Al<sub>5</sub>As<sub>5</sub>InSb (space group P3m1) | DFT-PBEsol | median optical transition energy: 3.892 eV
NaLiZnO2 (space group P3m1) | DFT-PBEsol (remark: doubtful) | orientationally averaged effective hole mass (harmonic average): 0.972 m0
trirutile O<sub>6</sub>Ta<sub>2</sub>V, +2% biaxial strain in the (100) plane | DFT-r2SCAN (remark: not the ground state) | unit-cell edge length c: 9.308 angstrom | ρ<sub>calc</sub>: 7.992 g cm⁻³ | mean NN distance: 2.009 angstrom | shortest center-to-vertex distance in the O coordination polyhedron: 1.990 angstrom | largest O–ligand distance in the first coordination shell: 2.139 angstrom | strain perpendicular to the (100) plane: -2.483 % [experimental value: unstrained O6Ta2V (P42/mnm): a = 4.667, c = 9.129 Å (diffraction)]
LaScO<sub>3</sub> (lanthanum scandium oxide) (space group R-3c) | DFT-r2SCAN | orientationally averaged effective hole mass (harmonic average): 0.864 m0
ZnTe (zinc telluride) (space group P6<sub>4</sub>22), -3.6% biaxial strain in the (11-20) plane | DFT-r2SCAN | calculated VBM–CBM gap: 0.9 eV [experimental value: unstrained ZnTe (zincblende, F-43m): band gap 2.28 eV (300 K)]
Cu<sub>4</sub>Si (copper silicide) (space group I4/m) | DFT-HSE06 | bulk modulus B: 138 GPa
C<sub>10</sub>H<sub>6</sub>Cl<sub>2</sub>CuI<sub>4</sub>N<sub>2</sub> (space group P-1) | HSE06+D3(BJ) (remark: doubtful: it includes the strain energy of another functional's geometry) | heat of formation: 0.0 eV per atom
Se<sub>5</sub>Te<sub>3</sub>W<sub>4</sub> (space group Cm) | SCAN | calculated lowest direct bandgap: 1.146 eV
BaIrF6 (space group R-3m), -1.5% uniaxial strain along [11-20] | DFT-r2SCAN (remark: doubtful) | strain-induced change in total energy: 0.720 meV per atom
MgCN2 (space group R-3m), -1.5% biaxial strain in the (11-20) plane, other dimensions held | M06-SX | calculated lowest direct bandgap: 6.130 eV
HfSn<sub>2</sub>PtS<sub>8</sub> (hafnium tin platinum sulfide) (space group P3m1), +2.4% biaxial strain in the (0001) plane | B1WC | calculated VBM–CBM gap: 1.5 eV
CaRh3Ge2 (space group P6/mmm), -3% uniaxial strain along [0001], other dimensions held | HISS (remark: doubtful: differences from other cells or methods may come from unequal k-meshes, smearings or other settings) | density of states within about 0.2 eV of the Fermi energy: 0.237 states/eV per atom
C<sub>26</sub>H<sub>8</sub>Br<sub>2</sub>F<sub>14</sub>N<sub>2</sub>O<sub>4</sub> (space group P-1), at 2 GPa | rVV10 | average volume per atom: 10 Å^3/atom [experimental value: C26H8Br2F14N2O4 (P-1) at ambient pressure: volume 11.57 Å³/atom (100 K, diffraction)]
TiIn<sub>2</sub>AlO<sub>6</sub> (titanium indium aluminum oxide) (space group R3), -1% biaxial strain in the (0001) plane | DFT-r2SCAN | net magnetic moment μ: 0.1 μB per atom
Ga<sub>2</sub>In<sub>2</sub>Se<sub>3</sub>Te<sub>3</sub> (space group P2/m) | HSE06+D3(BJ) | calculated VBM–CBM gap: 0.0 eV
CNRuTi (space group R3m) | LAK (remark: doubtful: it includes the strain energy of another functional's geometry) | heat of formation: -0.5 eV per atom